DFT results

compound, space group, case, functional, result, expt.
trigonal Co₂NI, P3m1, -, DFT (PBEsol), lattice constant a 3.282 Å, -
trigonal caesium hexafluorohafnate, P3̄m1, -, DFT (PBEsol), lattice constant a 6.325 Å; c 4.992 Å; ρ_calc 5.360 g/cm^3; mean nearest-neighbor separation 2.241 Å, "a = 6.39, c = 5 Å (diffraction)"
WMo3O8, P-6m2, -2% uniaxial strain along [1-100], rev-vdW-DF2, lattice constant a 2.784 Å; c 20.05 Å; ρ_calc 7.298 g/cm^3; mean nearest-neighbor separation 2.021 Å; shortest W nearest-neighbour distance 2.029 Å; first-shell W bond distance (max.) 2.049 Å, -
trigonal ZrVN₂, P3̄m1, -3% biaxial strain parallel to (0001), DFT (PBEsol), lattice constant a 2.848 Å; c 5.619 Å; ρ_calc 7.158 g/cm^3; mean nearest-neighbor separation 2.108 Å; shortest V nearest-neighbour distance 2.048 Å; first-shell V bond distance (max.) 2.048 Å, -
orthorhombic TaNb₂WC₄, Pmm2, -, DFT (PBEsol), lattice constant a 2.852 Å; unit-cell parameter b 2.987 Å; c 10.39 Å; ρ_calc 11.23 g/cm^3; mean nearest-neighbor separation 2.227 Å, -
orthorhombic silicon(IV) sulfide, Ibam, pressure: 8 GPa, PBE+D3(BJ), lattice constant a 5.137 Å; unit-cell parameter b 8.017 Å; c 5.359 Å; ρ_calc 2.775 g/cm^3; mean nearest-neighbor separation 2.115 Å, "SiS2 (orthorhombic, Ibam) at ambient pressure: density 2.02 g/cm³"
cubic Y₂Zn₃Sb₄, P4̄3m, pressure: 1 GPa, DFT (PBEsol), lattice constant a 6.518 Å; ρ_calc 5.162 g/cm^3; mean nearest-neighbor separation 2.803 Å; avg. NN distance at the Y site (4 neighbors) 2.823 Å, -
orthorhombic BaSrZr₂O₆, Cmcm, -1.6% biaxial strain parallel to (001), DFT (r2SCAN), lattice constant a 8.170 Å; unit-cell parameter b 8.232 Å; c 8.412 Å; ρ_calc 5.910 g/cm^3; mean nearest-neighbor separation 2.205 Å; shortest O nearest-neighbour distance 2.072 Å, -
2H-tantalum disulphide, -, pressure: 3 GPa, PBE+D3(BJ), lattice constant a 3.272 Å; c 11.63 Å; ρ_calc 7.549 g/cm^3; mean nearest-neighbor separation 2.454 Å; shortest Ta nearest-neighbour distance 2.454 Å; first-shell Ta bond distance (max.) 2.454 Å, "TaS2 (2H, P63/mmc) at ambient pressure: a = 3.315 Å; TaS2 (hexagonal, P63/mmc) at ambient pressure: density 6.86 g/cm³"
hexagonal MgCdC₁₂, P6/mmm, -, DFT (PBEsol), lattice constant a 4.311 Å; ρ_calc 2.817 g/cm^3; mean nearest-neighbor separation 1.652 Å; shortest Mg nearest-neighbour distance 2.358 Å; first-shell Mg bond distance (max.) 2.358 Å, -
orthorhombic Hg₂ZnTe₃, Imm2, "ε_[010] = +2%, uniaxial", DFT (PBE), lattice constant a 4.592 Å; unit-cell parameter b 14.04 Å; c 6.423 Å; ρ_calc 6.814 g/cm^3; mean nearest-neighbor separation 2.756 Å; shortest Te nearest-neighbour distance 2.690 Å, -
trigonal AlGaN₂, P3m1, -, DFT (PBE), lattice constant a 3.172 Å; c 5.143 Å; ρ_calc 4.621 g/cm^3; mean nearest-neighbor separation 1.922 Å; shortest N nearest-neighbour distance 1.909 Å; first-shell N bond distance (max.) 1.983 Å, -
Ho2PrCr6Bi6, C2, -, DFT (PBE), "lattice constant a 16.75 Å; unit-cell parameter b 6.020 Å; c 8.286 Å; ∠(a, c) of the conventional cell 114.8 degrees", -
orthorhombic Na₂MnNiF₇, Imma, -, PBE+U, lattice constant a 7.401 Å; unit-cell parameter b 10.46 Å; c 7.434 Å, -
tetragonal Sr₃Ti₂ZrO₉, P4/mmm, pressure: 4 GPa, DFT (PBE), lattice constant a 4.004 Å; c 11.92 Å; ρ_calc 5.161 g/cm^3; mean nearest-neighbor separation 2.127 Å; shortest Ti nearest-neighbour distance 1.915 Å; first-shell Ti bond distance (max.) 2.002 Å, -
trigonal PbSiGe₂, P3m1, +3% biaxial strain parallel to (0001), DFT (PBEsol), lattice constant a 4.265 Å; c 13.73 Å; ρ_calc 5.841 g/cm^3; mean nearest-neighbor separation 2.525 Å; shortest Si nearest-neighbour distance 2.407 Å; first-shell Si bond distance (max.) 2.687 Å, -